Computed values

Compound, Space group, experiment, Functional, Volume [Å³ per atom]
NiAg3SeF3, P63, -, DFT (r2SCAN), 15.9
VMnLiO4, Pc, "VMnLiO4 (Cmcm): volume = 11.45 Å³/atom (297 K, diffraction)", r2SCAN+U, 13.8
BaCu3V2O10H2, C2/m, volume = 11.64 Å³/atom (diffraction), DFT (r2SCAN), 11.6
Be3Cu2S5, I-4m2, -, DFT (PBE), 15.7
RbCuMnI4, I-4, -, r2SCAN+U, 43.1
Cs2SbF5, Cm, -, DFT (r2SCAN), 21.3
Na2SnS3, Cc, -, DFT (r2SCAN), 25.1
NiYI, P-3m1, -, r2SCAN+rVV10, 26.4